We ran r²SCAN on monoclinic GaY₃N₄ in C2/m and found that its average volume per atom is 14 Å3/atom.
We ran HSE06+D3 on monoclinic ScSb₃Se₄Te₂ in Cm (uniaxial strain ∥ [010]: -3%) and found that its average volume per atom is 29 Å3/atom.
We ran vdW-DF-C09 on rhombohedral PdPbF₆ in R3̄m and found that its average volume per atom is 13 Å3/atom.
We ran r²SCAN on AgI3 in R-3m (at 3 GPa) and found that its average volume per atom is 35 Å3/atom.
We ran HSEsol on phi-AgIn2 in I4/mcm (+0.5% uniaxial strain along [110]) and found that its average volume per atom is 22 Å3/atom. Experimentally, unstrained AgIn2 (I4/mcm) has a volume of 22.17 Å³/atom (diffraction).
We ran HSE on rhombohedral Fe₃RhSi₄ in R3 (remark: doubtful) and found that its average volume per atom is 12 Å3/atom.
When cubic TiPtPb in F4̄3m is calculated with GGA-PBEsol, the average volume per atom is 20 Å3/atom.
We ran PET-OMat-S (machine-learned potential) on chalcopyrite CuGaS2 in I-42d (+1.5% uniaxial strain along [100]) and found that its average volume per atom is 19 Å3/atom. In the lab, unstrained CuGaS2 (I-42d) shows a volume of 18.72 Å³/atom (diffraction).